When monoclinic OsK4O4 (C2/m) is calculated with DFT-r2SCAN, the heat of formation is -1.46 eV atom⁻¹.

In the lab, Ti3O5 (monoclinic, C2/m) shows a formation enthalpy of -3.184 eV/atom. We ran r²SCAN+U on γ-Ti3O5 and found that its heat of formation is -3.21 eV atom⁻¹.

When Am2CoAl4Ge2 (I4/mmm) is calculated with DFT-r2SCAN, the heat of formation is -0.57 eV atom⁻¹.

In experiments on Ir2Y (Fd-3m), the formation enthalpy is -178.2 kJ/mol (powder, direct synthesis calorimetry at 1473 K). We ran r²SCAN+rVV10 on C15 Ir2Y and found that its heat of formation is -0.85 eV atom⁻¹.

We ran PBE0 on trigonal MnPb7Li8K8F48 (P312) and found that its heat of formation is -2.54 eV atom⁻¹.

When Cs8Mg3Cd(SeO4)8·24H2O (P-1) is calculated with DFT-r2SCAN, the heat of formation is -1.25 eV atom⁻¹.

When monoclinic InNb4Ti (Cm) is calculated with DFT-r2SCAN, the heat of formation is 0.00 eV atom⁻¹.

When monoclinic Mo2Ba4LiN7 (P2/c) is calculated with DFT-r2SCAN, the heat of formation is -1.04 eV atom⁻¹.

When triclinic Sn3Zr12NiO32 (P1) is calculated with PBE0, the heat of formation is -3.01 eV atom⁻¹.

When orthorhombic Mg7Bi16PbO48 (Fmmm) is calculated with r²SCANh, the heat of formation is -1.30 eV atom⁻¹.

We ran DFT-r2SCAN on orthorhombic Y3AsS2 (Immm) and found that its heat of formation is -2.14 eV atom⁻¹.

When monoclinic Ti3FeRbO8 (Cm) is calculated with r²SCAN+U, the heat of formation is -2.87 eV atom⁻¹.